rhombohedral NaAgYInI6 (space group R3, rhombohedral) ((0001) plane strained biaxially by +2%, remaining dimensions unchanged) was studied in v2-sregTM, where its calculated bandgap equals 2.57 eV.
tetragonal MgZn2SSe2 (space group I-4m2, tetragonal) was studied in mBEEF, where its harmonic mean of the directional hole effective masses equals 0.447 mₑ.
monoclinic RbK2NaCl4 (space group P2/m, monoclinic) was studied in PET-MAD-S 1.6 (machine-learned potential), where its bulk modulus B equals 20 GPa.
HgZnTe2 (space group I-42d) (at 4.5 GPa) was studied in HISS, where its cell volume per atom equals 29.0 Å^3/atom.
Ni9Cu2Ag (space group C2/m) was studied in MACE-MPA-0 (machine-learned potential), where its transverse sound velocity v_t of the polycrystalline aggregate equals 2.858 km/s and its elastic Debye temperature θ_D equals 419.9 K.
hexagonal Ba2Zn2SiSn (space group P-6m2, hexagonal) was studied in PET-MAD-S 1.6 (machine-learned potential), where its bulk modulus B equals 44 GPa.
tetragonal Pd3Ge (space group I4/mcm, tetragonal) was studied in PBEsol, where its DOS near E_F (about ±0.4 eV) equals 0.341 states/eV per atom.
ThCr2Si2-type LaCo2P2 (space group I4/mmm, tetragonal) (pressure: 2 GPa) was studied in MACE-MPA-0 (machine-learned potential), where its lowest zone-centre optic mode frequency (negative when imaginary) equals 102.6 1/cm.
tetragonal YAu2Si2 (space group I4/mmm, tetragonal) was studied in PET-OMat-S (machine-learned potential) (remark: without LO-TO splitting), where its highest phonon wavenumber at q = 0 (without LO–TO splitting) equals 464 1/cm.
Within PBEsol, tetragonal Mg2Pt (space group I4/mcm, tetragonal) is found to have a direction-averaged Drude plasma frequency of 4.849 eV, a ħω_p,ab of 5.243 eV, a Drude plasma frequency for light polarized along c of 3.944 eV, a ρ × λ (directional average) of 16.80 10⁻¹⁶ Ω m², a ρλ figure of merit for basal-plane transport of 14.55 10⁻¹⁶ Ω m² and a (ρλ)_c of 24.32 10⁻¹⁶ Ω m².
Within PET-MAD-S 1.6 (machine-learned potential), GaAl2B2As5 (space group R3m) (remark: without LO-TO splitting) is found to have a highest phonon wavenumber at q = 0 (without LO–TO splitting) of 656 1/cm.
Within PET-OMAD-S (machine-learned potential), rhombohedral Hg3Zn2SeTe4 (space group R3m, rhombohedral) is found to have a ΔH_f of -0.23 eV atom⁻¹.
Within PBEsol, rhombohedral MoV2C2 (space group R-3m, rhombohedral) (at the lattice parameters of TiV2C2) is found to have a room-temperature resistivity of 29.7 μΩ·cm.
anti-La2O3-type Mg3Sb2 (uniaxial strain ∥ [0001]: +1.5%, transverse dimensions constant) was studied in r²SCAN, where its total energy per atom referenced to zero strain equals 1.546 meV atom⁻¹ and its uniaxial stress (tension positive) equals 1.258 GPa.
ZnBr2 (space group P-3m1) was studied in BEEF-vdW, where its ΔH_f equals -0.98 eV atom⁻¹. In the lab, ZnBr2 (I41/acd) shows a formation enthalpy of -328 kJ/mol (298 K).
Within rev-vdW-DF2, hexagonal NaSnP (space group P63mc, hexagonal) is found to have a calculated bandgap of 0.55 eV. In the lab, it shows an optical gap of 0.95 eV (from a Tauc plot for an indirect gap, at an unstated temperature, by diffuse reflectance).